DFT results

PET-MAD-S 1.6 (machine-learned potential) gives tetragonal CuGaZn (P4/nmm, #129) a lowest optical phonon at the zone centre (negative if imaginary) of 74.37 cm⁻¹.
HISS gives tetragonal MgYScCo2 (I-4m2, #119) a volume of 18.1 Å³ per atom.
PBEsol gives Li2SnO3 (Cmmm) (+1.2% uniaxial strain along [100]) a volume of 10.5 Å³ per atom.
PBEsol predicts that monoclinic Sr4Y3Sc5O16 (Pm, #6) has a static permittivity of 21.2.
HSE06 predicts that orthorhombic Ag4Zn2Ge (Cmmm, #65) has a density of states within about 0.2 eV of the Fermi level of 0.155 states/eV per atom.
r2SCAN predicts that orthorhombic gallium tantalate (GaTaO4) (Cmmm, #65) has a mean electron mass of 0.66 electron masses.
r2SCAN+rVV10 gives 2H-tungsten disulfide a calculated smallest direct gap of 1.909 eV. In experiments on WS2 (P63/mmc), the smallest direct gap is 1.97 eV (spectroscopic ellipsometry).
PBEsol predicts that tetragonal LaCu4Zn2 (I4/mmm, #139) has a calculated band gap of 0.00 eV.
PBEsol gives orthorhombic GeSi3O8 (Cmmm, #65) a volume of 8.2 Å³ per atom.
r2SCAN gives Y6Co4NiPd (I4/mmm) (+1.2% uniaxial strain along [100]) a lattice constant c of 20.31 Å, a density of 6.506 g/cm³, a mean distance to the nearest neighbour of 2.921 Å, a shortest distance from Pd to its first shell of neighbours of 2.963 Å, a longest distance from Pd to its first shell of neighbours of 2.992 Å and a mean transverse strain of -0.306 %.
HSE06 gives monoclinic AuAsTe4 (C2/m, #12) (at a pressure of 1.5 GPa) a volume of 25.9 Å³ per atom.
PET-MAD-S 1.6 (machine-learned potential) gives tetragonal Ba3In2O6 (I4/mmm, #139) (remark: without LO-TO splitting) a top optical phonon of 583 cm⁻¹.